We ran HSE06 on K2PtCl6-type Rb2MoCl6 and found that its net magnetization is 0.22 μB per atom. In the lab, Ni0.75Pd0.25 (alloy, Fm-3m) at ambient pressure shows a saturation moment per atom of 0.59 μB. We ran PBEsol on the Pd-Ni compound PdNi3 [Fm-3m] (P = 12 GPa) and found that its net magnetization is 0.43 μB per atom. We ran r2SCAN on the Mn-Fe-Ni-Co compound MnFe3Ni3Co [Pmm2] (P = 9 GPa) and found that its net magnetization is 1.97 μB per atom. We ran PBE on LaYTi2O6 [Pm] and found that its net magnetization is 0.20 μB per atom. Experimentally, SrRuO3 (orthorhombic perovskite, Pnma) has a saturation moment per atom of 0.28 μB. When cubic perovskite SrRuO3 is calculated with RPBE (remark: not the ground state), the net magnetization is 0.40 μB per atom. We ran LDA (VWN) on the Co-Ni-Pt compound Co2NiPt [I4/mmm] and found that its net magnetization is 1.11 μB per atom. When the Co-Au-Zn compound Co8Au2Zn3 [I-43m] is calculated with PBE, the net magnetization is 0.97 μB per atom. We ran PW91 on the Cu-Co compound CuCo [P-3m1] (at the lattice parameters of RhCo) and found that its net magnetization is 0.00 μB per atom.